With MACE-MPA-0 (machine-learned potential), we obtain for tetragonal AlHf4N4 [I4/m, No. 87] an atomic volume of 12.3 A^3/atom. With r2SCAN, we obtain for tetragonal Ru2Ga3 [I4/mmm, No. 139] (uniaxial strain ∥ [100]: +0.75%) an atomic volume of 13.8 A^3/atom. Calculations on cubic MgZrIrCo [F-43m, No. 216] ((110) plane strained biaxially by +1.5%) with MACE-MPA-0 (machine-learned potential) yield an atomic volume of 16.2 A^3/atom. Calculations on Sc2Te2S [R-3m] with HSE06+D3(BJ) yield an atomic volume of 24.1 A^3/atom. With PBEsol, we obtain for Ca2Mg2Au4AlGa [C222] (-4.5% biaxial strain in the (010) plane) an atomic volume of 19.8 A^3/atom. Calculations on cubic Mo6GaSi [Pm-3, No. 200] with HSE03 yield an atomic volume of 14.6 A^3/atom. With r2SCAN, we obtain for β-Ta2H an atomic volume of 12.9 A^3/atom. With PBEsol, we obtain for tetragonal Fe2CoGe [P4/mmm, No. 123] an atomic volume of 11.3 A^3/atom. With GFN1-xTB (tight binding), we obtain for rhombohedral ordered In0.6Ga0.4N [R3m, No. 160] an atomic volume of 15.4 A^3/atom. With PBEsol, we obtain for rhombohedral Cu3VO3Te [R3m, No. 160] an atomic volume of 16.3 A^3/atom. Calculations on orthorhombic WNbSiN [Pmm2, No. 25] with optB88-vdW yield an atomic volume of 13.4 A^3/atom. As measured, Ti2Ga (P63/mmc) has a volume of 16.15 Å³/atom (diffraction). Calculations on Ti2Ga [Cmcm] with r2SCAN yield an atomic volume of 16.1 A^3/atom.